Formula & Symmetry & Case & experimental value & Method & Remark & Result \\
\hline
Si2P2O & Cmc2_1, #36 & under biaxial strain of +2% in the (001) plane & - & PBE+D4 & doubtful: the k-points may have missed a band edge, or a crossing of bands & mean electron mass 0.41 m_e \\
Rb4AsF & R-3m, #166 & - & - & PBEsol & - & energy of formation -0.94 eV/atom \\
GeAlAsSe & P4/mmm, #123 & - & - & PET-OMat-S (machine-learned potential) & - & bulk modulus 71 GPa \\
SnSSe & - & 2D slab, in-plane uniaxial ε = +1.5%, ⊥ shortest lattice translation & - & PBE & - & mean electron mass 0.36 m_e \\
PbFCl & P4/nmm, #129 & in the BaFCl lattice & unstrained PbFCl (P4/nmm): band gap 5.2 eV (single crystal, reflection spectroscopy) & PBE & - & computed band gap 3.15 eV \\
Na4Eu2SnP4 & Cc, #9 & - & - & PBE+U & - & computed gap between filled and empty bands at the mesh's k-points, which can be wider than the band gap (0 if under 0.1 eV) 0.52 eV \\
ordered W0.75Mo0.25O3 & P4, #75 & under biaxial strain of -3.6% in the (100) plane & - & PET-MAD-S 1.6 (machine-learned potential) & - & volume 12.9 Å³/atom \\
YSc6InN8 & Cmmm, #65 & under biaxial strain of +3% in the (001) plane & - & PBE & - & hole mass (harmonic mean over directions) 0.374 m_e; energy relative to the unstrained cell 26.68 meV/atom; mean in-plane stress, positive in tension 11.37 GPa \\